Cd3Sc2SiO8 in Cm / DFT-LDA / average of the 5 shortest interatomic distances from the Sc site: 2.006 Å
scheelite SrWO4 in I41/a, at 6 GPa / DFT (PBE) / cell volume per atom: 14 Å³ per atom
BaPbLaPO6 in F-43m, +3% biaxial strain in the (001) plane, other dimensions held / DFT (PBEsol) (remark: doubtful) / strain-induced change in total energy: 24.36 meV/atom
LaNbO4 in P-4m2, on the lattice of YNbO4 / DFT (PBE) / hole effective mass mh* harmonically averaged over directions: 1.353 m_e
Au4In7Sb in Amm2, -3% uniaxial strain along [010] / PET-OMAD-S (machine-learned potential) / cell volume per atom: 23 Å³ per atom
ZrTaSiN in R3m / PET-OMat-S (machine-learned potential) (remark: doubtful: it relaxed to a cell whose proportions differ from the given one's by over 8%) / ΔEf: -0.8 eV/atom
MgGeV2O8 in Amm2 / PET-OMat-S (machine-learned potential) / cell volume per atom: 12 Å³ per atom
ordered Zr0.5Ti0.5O2 in I-4m2, +2% biaxial strain in the (001) plane / DFT (PBEsol) (remark: without LO-TO splitting) / highest Γ-point phonon frequency: 616 1/cm; vs measured: unstrained Zr0.5Ti0.5O2 (alloy, Pbcn): highest zone-centre phonon 799 cm⁻¹ (Raman spectroscopy)